We ran r2SCAN+D3(BJ)-ATM on RbLiZnSe$_{2}$ (I$\bar{4}$m2, #119) and found that its average volume per atom is 23.8 Å³ per atom.
We ran GAM on Mg$_{3}$Zn$_{3}$S$_{2}$Te$_{3}$Se (Cm, #8) (+2% [010] uniaxial strain) and found that its average volume per atom is 28.3 Å³ per atom.
We ran HSE on NbSi$_{2}$C$_{3}$ (Imm2, #44) and found that its average volume per atom is 11.4 Å³ per atom.
In the lab, LaZn2Al2 (I4/mmm) shows a volume of 20.29 Å³/atom (diffraction). We ran GGA-PBEsol on LaZn2Al2 (I4/mmm) and found that its average volume per atom is 19.3 Å³ per atom.
When SrPdAg (P$\bar{6}$m2, #187) is calculated with LDA, the average volume per atom is 22.8 Å³ per atom.
When Ti4IrAg (P4/mmm) (at 4 GPa) is calculated with r2SCAN+SOC, the average volume per atom is 15.9 Å³ per atom.
We ran r2SCAN+D3(BJ) on ZrSnSSe3 (P3m1) and found that its average volume per atom is 25.2 Å³ per atom.
When AlB$_{2}$N$_{3}$ (P3m1, #156) (under 1.5 GPa) is calculated with vdW-DF2, the average volume per atom is 7.7 Å³ per atom.
When SrCo$_{2}$Ga$_{2}$ (I4/mmm, #139) is calculated with HSE, the average volume per atom is 18.0 Å³ per atom.
We ran GGA-PBEsol on K$_{2}$BaTa$_{2}$O$_{7}$ (I4/mmm, #139) and found that its average volume per atom is 14.6 Å³ per atom.
We ran SCAN+rVV10 on MnCoSe$_{2}$ (P$\bar{4}$m2, #115) (remark: doubtful) and found that its average volume per atom is 22.3 Å³ per atom.
When GaAl$_{2}$BP$_{4}$ (Pmm2, #25) (under 1.5 GPa) is calculated with HSE, the average volume per atom is 17.7 Å³ per atom.